compound; symmetry; case; theory; remark; result; measured
PbCu2SiTe4; I222; -; B1WC; doubtful; "absorption edge at α = 10 μm⁻¹ 2.091 eV; reflectance at 589 nm 39.48 %; n(589 nm) 4.322; 589 nm extinction coefficient 0.488; n(193 nm) 1.427; 193 nm extinction coefficient 2.231"; -
Zr6Ge2N; P-31m; (11-20)-plane biaxial strain: +2%, cell clamped out of plane; DFT (r2SCAN); -; computed band gap 0.00 eV; -
InSeO3Cl; P21/m; -; SevenNet-0 (machine-learned potential); without LO-TO splitting; highest-frequency Γ mode without LO–TO splitting 776 cm⁻¹; -
GaSeF; C2/m; -; vdW-DF-cx; -; mean atomic volume 19.5 Å^3/atom; -
TaPt2S3Se3; Cm; -; rev-vdW-DF2; -; mean atomic volume 20.3 Å^3/atom; -
Ga2SeS; P-6m2; -; MS2; -; computed band gap 1.58 eV; -
mixed-valence perovskite CsAuBr3; -; biaxially strained by -1.6% in the (001) plane; DFT (r2SCAN); -; mean atomic volume 33.9 Å^3/atom; -
RhNiAgIn3; Amm2; biaxially strained by +2% in the (001) plane; DFT (PBEsol); -; mean atomic volume 17.1 Å^3/atom; -
Ge4SiC3; Pmm2; at 4 GPa; r2SCAN+rVV10; -; mean atomic volume 15.7 Å^3/atom; -
MgTaPtAu; P4/nmm; -; PET-OMat-S (machine-learned potential); -; ΔE relative to the P4mm configuration 18.38 meV/atom; -
alpha-WB; I41/amd; +1.5% uniaxial strain along [100]; DFT (r2SCAN); -; mean atomic volume 10.4 Å^3/atom; unstrained WB (I41/amd): volume 10.27 Å³/atom (diffraction)
CuBeSe2; I-42d; +0.5% uniaxial strain along [110]; PET-OMat-S (machine-learned potential); -; "strain energy 0.076 meV/atom; applied uniaxial stress (σ > 0 for tension) 0.278 GPa"; -
Ba3SrCu4O8; Cm; biaxially strained by +2% in the (010) plane; DFT (PBEsol); -; mean atomic volume 16.1 Å^3/atom; -
UO3; P212121; -; LDA+U; -; mean atomic volume 13.2 Å^3/atom; UO3 (Pm-3m): volume 18.06 Å³/atom (diffraction)
SnGe3SSe3; Cm; -; DFT (PBEsol); -; incompressibility 47 GPa; -
ZrAl3-type Pd3In; I4/mmm; biaxially strained by -1.5% in the (110) plane; PET-OMAD-S (machine-learned potential); -; mean atomic volume 15.4 Å^3/atom; -
LaDyNi4Ga2; P-6m2; -; PET-OMat-S (machine-learned potential); -; formation energy from the elements -0.54 eV per atom; -
W2Ta2C3; C2/m; -; DFT (r2SCAN); -; formation energy from the elements -0.38 eV per atom; -
CaTiCl6; R-3; -; HLE17; -; 50th-percentile optical transition energy 5.415 eV; -
WCo; Pmma; -; DFT (r2SCAN); -; "near-Fermi-level density of states (DOS, window half-width ≈ 0.2 eV) 0.796 states/eV per atom; ⟨v_F⟩ 4.202 10⁵ m/s"; -
Zr3PdNiCuAl3; P-6; -0.75% biaxial strain in the (11-20) plane; DFT (r2SCAN); -; computed band gap 0.00 eV; -
Ti2Ru3Ni2Al3; P4mm; -; PET-OMat-S (machine-learned potential); -; incompressibility 180 GPa; -
Mo3W5; Im-3m; in the unit cell of Nb3W5; hybrid DFT (HSE06); -; computed band gap 0.00 eV; -
silver carbonate (Ag2CO3); P21/m; -1.5% uniaxial deformation along [100]; DFT (PBEsol); -; mean atomic volume 12.2 Å^3/atom; unstrained Ag2CO3 (P21/m): volume 12.57 Å³/atom (diffraction)
Ta4AuHgC2; P-6m2; -; PET-OMAD-S (machine-learned potential); -; "G_H 91.61 GPa; Young's modulus (Voigt–Reuss–Hill average) 238.0 GPa; elastic stiffness coefficient c11 311.9 GPa; elastic stiffness coefficient c12 123.1 GPa; elastic stiffness coefficient c13 146.1 GPa; elastic stiffness coefficient c33 323.2 GPa"; -
PtCo2CuRuAl5; Cm; +3% [010] uniaxial strain, lateral dimensions fixed; EV93; -; near-Fermi-level density of states (DOS, window half-width ≈ 0.2 eV) 0.638 states/eV per atom; -
Zr2CoAs2; P63/mmc; -; PET-OMat-S (machine-learned potential); -; "G_H 58.51 GPa; Young's modulus (Voigt–Reuss–Hill average) 152.2 GPa; elastic stiffness coefficient c11 227.0 GPa; elastic stiffness coefficient c12 110.3 GPa; elastic stiffness coefficient c13 98.54 GPa; elastic stiffness coefficient c33 130.5 GPa"; -
ScTiRu6B; P4/nmm; -; TM; -; near-Fermi-level density of states (DOS, window half-width ≈ 0.4 eV) 1.172 states/eV per atom; -
HfZr4In; P4/mmm; -; DFT (PBEsol); without LO-TO splitting; highest-frequency Γ mode without LO–TO splitting 177 cm⁻¹; -
CdGa4As4Se; R3m; -; DFT (PBEsol); -; mean atomic volume 23.7 Å^3/atom; -
CaHgGe; P63mc; -; LDA (VWN); doubtful: it includes the strain energy of another functional's geometry; energy per atom referenced to the P63/mmc structure -60.66 meV/atom; -
Ga3Al3Sb2PAs3; Cm; +1.5% uniaxial deformation along [100]; optB88-vdW; -; electron effective mass 0.21 m0; -